First-principles data

SCAN run on PtCd2 [Fm-3m] (remark: doubtful: it includes the strain energy of another functional's geometry) finished: enthalpy of formation = -0.31 eV per atom
HSE03 run on MnS [P6₃/mmc, hexagonal], -2.4% uniaxial strain along [11-20] finished: largest local magnetic moment (spin contribution) = 4.255 μ_B [measured: unstrained MnS (Fm-3m): ordered moment 4.54 μB (for Mn, at 4.2 K, by neutron diffraction)]